DFT results

| formula | symmetry | case | theory | remark | result | lab value |
|---|---|---|---|---|---|---|
| Mg3Hg | P63/mmc | - | revPBE | doubtful: it includes the strain energy of another functional's geometry | formation enthalpy -0.21 eV/atom | Mg3Hg (phase not stated): formation enthalpy -84.5 kJ/mol (298 K, Knudsen effusion mass spectrometry) |
| TaNbO5 | Cmmm | - | HSE06 hybrid DFT | - | calculated band gap 2.69 eV | - |
| HfZrS<sub>3</sub>Se | P3m1 | -1% [0001] uniaxial strain | MACE-MPA-0+D3(BJ) (machine-learned potential) | without LO-TO splitting | ω<sub>max</sub>(Γ) 324 cm-1 | - |
| SnSi4Ge5 | I-4m2 | - | PET-OMat-S (machine-learned potential) | - | lowest zone-center optical phonon frequency (negative if imaginary) 53.44 cm-1 | - |
| Bi<sub>3</sub>Te<sub>2</sub>Se | P3m1 | (0001) biaxial strain, ε = -2.4% | HSE06@PBE | doubtful: the step to a band edge, which was taken from another method's bands, may not hold here | calculated band gap 0.36 eV | - |
| NbTi3Si8 | Pmm2 | -2% uniaxial strain along [100] | DFT (PBEsol) | - | energy difference ΔE with respect to the unstrained lattice 4.211 meV/atom; uniaxial tensile stress (negative in compression) -4.664 GPa | - |
| gallium phosphide | R-3m | - | DFT (PBEsol) | - | Hill-averaged shear modulus G<sub>H</sub> 50.09 GPa; Young's modulus E in the Hill approximation 123.1 GPa; C11 146.1 GPa; C12 43.10 GPa; C13 30.29 GPa | GaP (F-43m): shear modulus 55.3 GPa (isotropic average of measured elastic constants), Young's modulus 142 GPa |
| tetragonal perovskite barium titanate | - | (100) biaxial strain, ε = -1% | r2SCAN meta-GGA | - | lowest zone-center optical phonon frequency (negative if imaginary) -172.6 cm-1; mean electronic dielectric constant ε<sub>∞</sub> 5.532; directionally averaged long-wavelength refractive index 2.352 | unstrained BaTiO3 (P4mm): electronic permittivity 5.4, refractive index 2.49 (at 514 nm) |
| WMoSb2 | P-6m2 | +1.6% biaxial strain in the (10-10) plane, other dimensions held | DFT (PBE) | - | average DOS within approximately ±0.2 eV of the Fermi level 0.551 states/eV per atom; ⟨v<sub>F</sub>⟩ 4.775 10⁵ m/s; energy difference ΔE with respect to the unstrained lattice 11.22 meV/atom; average in-plane stress (σ<sub>xx</sub> + σ<sub>yy</sub>)/2 (tensile > 0) 5.490 GPa | - |
| simple cubic arsenic | - | - | DFT (PBE) | doubtful: the k-mesh, or the interpolation on it, may be too coarse | Hill-averaged shear modulus G<sub>H</sub> 40.69 GPa; Young's modulus E in the Hill approximation 104.1 GPa; C11 175.6 GPa; C12 30.04 GPa | As (R-3m): Young's modulus 75.8 GPa |
| K<sub>2</sub>PtC<sub>2</sub> | P-3m1 | - | SCAN | - | calculated band gap 0.92 eV | - |
| Ti5CN4 | R-3m | -2% biaxial strain in the (0001) plane | DFT (PBEsol) | - | average DOS within approximately ±0.2 eV of the Fermi level 0.366 states/eV per atom; energy difference ΔE with respect to the unstrained lattice 14.66 meV/atom; average in-plane stress (σ<sub>xx</sub> + σ<sub>yy</sub>)/2 (tensile > 0) -12.62 GPa | - |
| Al<sub>2</sub>PAs | P3m1 | - | PET-OMat-S+D3(BJ) (machine-learned potential) | - | C44 34.94 GPa; ν<sub>H</sub> 0.276; Vickers hardness predicted by an empirical model 6.363 GPa; speed of sound (longitudinal, polycrystalline) 6.640 km/s; S-wave velocity of the polycrystalline material 3.692 km/s; Θ<sub>D</sub> (elastic) 440.4 K | - |
| Ga<sub>2</sub>Al<sub>2</sub>PAs<sub>3</sub> | Cm | -1% [100] uniaxial strain | DFT (PBEsol) | - | average volume per atom 22.0 Å³/atom | - |
| Sc2GaAlO6 | P-6m2 | at 4 GPa | PET-OMAD-S (machine-learned potential) | - | average volume per atom 10.5 Å³/atom | - |
| KSn<sub>3</sub>P<sub>3</sub> | Pnma | -3.6% uniaxial deformation along [010], cell otherwise fixed | DFT (PBE) | doubtful | average electron effective mass 0.35 m_0 | - |